Simulation summary

tetragonal Ag2HgZrTe4 (I-42m) by r2SCAN -> volume 34 Å³/atom
TiZn5 (P2/m) by vdW-DF3-opt1 -> volume 14 Å³/atom
NaMnCl3 (R-3) by PBEsol -> volume 23 Å³/atom; vs expt.: volume = 23.36 Å³/atom (diffraction)
TiPtRu2 (P4/mmm) by HSE06 -> volume 14 Å³/atom
gamma-InSe (R3m) by HSE06+D3(BJ) -> volume 28 Å³/atom
monoclinic MgSiP2 (Cm) by HSE06 -> volume 21 Å³/atom; vs expt.: MgSiP2 (I-42d): volume = 20.65 Å³/atom (diffraction)
monoclinic La3Bi6Sb2As (C2/m) by SOGGA11 (remark: doubtful: the cell isn't fully relaxed) -> volume 29 Å³/atom
tetragonal Zr2Al (I4/mmm) by EAM (force field) -> volume 22 Å³/atom
ScInZnSe3 (Cmcm), +1% biaxial strain in the (010) plane by r2SCANh -> volume 25 Å³/atom
tetragonal La2NiInC (P4/mmm) by HSE06 -> volume 23 Å³/atom
cubic Ti2PdAg (Fm-3m) by r2SCAN -> volume 17 Å³/atom
tetragonal In2SbSe (P4/mmm) by HSE06 -> volume 26 Å³/atom
orthorhombic Ba2F5 (Ibam) by HSE12 -> volume 17 Å³/atom
Sn3Ge2Pb (I-4m2) by r2SCAN -> volume 32 Å³/atom
orthorhombic CuCN2 (Cmcm) by PBEsol -> volume 10 Å³/atom; vs expt.: volume = 10.86 Å³/atom (diffraction)
tetragonal Cd2PtAg (P4/mmm) by SevenNet-l3i5 (machine-learned potential) -> volume 18 Å³/atom
monoclinic GaAl2BAs4 (Pm) by PBEsol -> volume 20 Å³/atom
LiTiRhSi (F-43m) by rSCAN -> volume 13 Å³/atom
trigonal CdZn2Se3 (P3m1), at 3 gigapascals by HISS -> volume 23 Å³/atom
trigonal InSiS3 (P-31m) by r2SCAN+D3(BJ) -> volume 22 Å³/atom
InGa3Al2As6 (Cm) by HSE06 -> volume 24 Å³/atom
tetragonal SrPbP (P4/nmm), at 3 gigapascals by N12 -> volume 27 Å³/atom
CuZn2AlTe4 (I-42m) by PBEsol -> volume 27 Å³/atom
trigonal Ta2NbSi2C5 (P3m1) by r2SCAN -> volume 13 Å³/atom
trigonal Mg2Zn4SeTe5 (P3m1) by PET-OMAD-S (machine-learned potential) -> volume 29 Å³/atom
tetragonal MgCd4O5 (I-4), -2.25% axial strain in the [001] direction by r2SCAN -> volume 15 Å³/atom
orthorhombic Y2MnFe3Al4C2 (Fmmm) by PBEsol -> volume 13 Å³/atom
orthorhombic TiCoZn (Cmcm) by PBEsol -> volume 13 Å³/atom
orthorhombic Na4InI5 (Immm) by r2SCAN+D4 -> volume 35 Å³/atom
WGe2 (I4/mmm), -1% uniaxial strain along [110] by PET-MAD-S 1.6 (machine-learned potential) -> volume 15 Å³/atom
orthorhombic TlInZnSiTe4 (I222) by HSE06 -> volume 31 Å³/atom
tetragonal K2Na2OSe (P4mm), (100) in-plane biaxial strain of +0.8% by r2SCAN -> volume 23 Å³/atom